Simulation summary

GaSb, +2.4% biaxial strain in the (111) plane
functional: HSE06 hybrid DFT
calculated smallest valence-to-conduction band gap at the same k-point: 0.404 eV
experiment: unstrained GaSb (zincblende, F-43m): band gap = 0.73 eV (300 K)

NaCl-type ScSe
functional: DFT-LDA
density of states within about 0.2 eV of the Fermi energy: 0.575 states/eV per atom
mean magnitude of the group velocity on the Fermi surface: 6.806 10⁵ m/s

InAlPAs (space group Pmm2), +1.5% uniaxial strain along [001]
functional: HSE06 hybrid DFT
longest As–neighbour distance in the first coordination sphere: 2.613 angstrom
mean lateral strain ε_lat: -0.493 %

trigonal CsYCdI6 (space group P312)
functional: r2SCAN meta-GGA
remark: doubtful
harmonic mean of the directional hole effective masses: 1.838 m_e

rhombohedral BaPdH6 (space group R-3m)
functional: r2SCAN meta-GGA
remark: without LO-TO splitting
top zone-centre optical mode: 2016 cm-1

rhombohedral V4Nb (space group R-3m), at 12 GPa
functional: PET-OMAD-S (machine-learned potential)
mean atomic volume: 13.0 Å3/atom

orthorhombic TaPt (space group Pmma)
functional: HISS
mean magnitude of the group velocity on the Fermi surface: 4.586 10⁵ m/s

orthorhombic Rh2Ni3 (space group Immm)
functional: MS-PBEl
net magnetic moment μ: 0.81 μ_B/atom

monoclinic Ta5Cu (space group C2/m)
functional: BEEF-vdW
density of states within about 0.2 eV of the Fermi energy: 0.869 states/eV per atom

tetragonal Rb2MnCl4Br2 (space group I4/mmm)
functional: r2SCAN meta-GGA
enthalpy of formation: -1.67 eV per atom

rhombohedral ordered In0.8Al0.2N (space group R3m), -3% uniaxial strain along [1-100]
functional: r2SCAN meta-GGA
mean atomic volume: 14.4 Å3/atom

monoclinic BaCoS2O8 (space group C2/m)
functional: r²SCAN+rVV10
remark: doubtful
harmonic mean of the directional hole effective masses: 6.507 m_e

hexagonal Zr2MoB6 (space group P6/mmm)
functional: PBEsol+DMFT
calculated VBM–CBM gap: 0.00 eV

trigonal NaRhS2 (space group P-3m1), -1% uniaxial strain along [11-20]
functional: r2SCAN meta-GGA
mean atomic volume: 17.7 Å3/atom

Be4Se3O (space group P-43m), -2% uniaxial strain along [110]
functional: PET-OMat-S (machine-learned potential)
mean atomic volume: 14.2 Å3/atom

hexagonal Sc2SbBi (space group P63/mmc), +1.5% biaxial strain in the (0001) plane
functional: HSE06 hybrid DFT
mean atomic volume: 26.8 Å3/atom

orthorhombic Li2SnO3 (space group Cmc21)
functional: HSE06 hybrid DFT
calculated VBM–CBM gap: 3.79 eV

hexagonal PbTe (space group P63/mmc)
functional: DFT (PBEsol)
remark: doubtful: differences from other cells or methods may come from unequal k-meshes, smearings or other settings
lowest q = 0 optical phonon frequency ν_opt (minus sign if imaginary): 33.67 cm-1

monoclinic HgSbP (space group Cm), -0.8% uniaxial strain along [010]
functional: rVV10
mean atomic volume: 29.3 Å3/atom

monoclinic Ca2HfVN4 (space group P2/m)
functional: r2SCAN meta-GGA
interaxial angle β in the conventional cell: 108.2 °

trigonal TaTi2SiC4 (space group P3m1), -2.4% uniaxial strain along [0001], other dimensions held
functional: DFT (PBEsol)
lowest q = 0 optical phonon frequency ν_opt (minus sign if imaginary): 77.31 cm-1

15R-SiC (space group R3m), +0.8% uniaxial strain along [11-20]
functional: non-SCC DFTB (tight binding)
remark: without LO-TO splitting
top zone-centre optical mode: 797 cm-1
experiment: unstrained SiC (15R, R3m): highest zone-centre phonon = 965 cm⁻¹ (Raman)

In3PAs2 (space group Cmc21)
functional: r2SCAN meta-GGA
calculated smallest valence-to-conduction band gap at the same k-point: 0.452 eV
experiment: In3PAs2 (alloy, F-43m): band gap = 0.7 eV (0 K, transmission edge and photoluminescence)

YTiNO2 (space group I212121)
functional: HSE06 hybrid DFT
electron band mass: 0.74 m_e